DFT results

| Compound | Space group | Theory | Result | experiment |
|---|---|---|---|---|
| LiAgSe | P-43m | r2SCAN | energy above the lowest-energy combination of other phases 20 meV atom⁻¹ | - |
| Hf4Sn3Te3S8 | P3 | r2SCAN+rVV10 | V/N 28.8 A^3/atom | - |
| RhI2Cl | C2/c | r2SCAN+rVV10 | D_calc 5.59 g/cm3; energy above the lowest-energy combination of other phases 11 meV atom⁻¹; crystal binding energy relative to isolated atoms 3.05 eV atom⁻¹ | - |
| Os2TlP2 | I4/mmm | r2SCAN+rVV10 | V/N 20.3 A^3/atom | - |
| BP3 | R-3m | r2SCAN | ΔHf 0.12 eV atom⁻¹ | - |
| Ba2MgTeO6 | Fm-3m | HSEsol | calculated band gap 4.29 eV | - |
| Sr2CaBN3 | P4/mmm | r2SCAN | net magnetic moment μ 0.00 μB per atom | - |
| FeSi-type RuSi | - | HSE06 | calculated direct gap Eg^dir 0.87 eV | band gap 0.31 eV (activated resistivity) |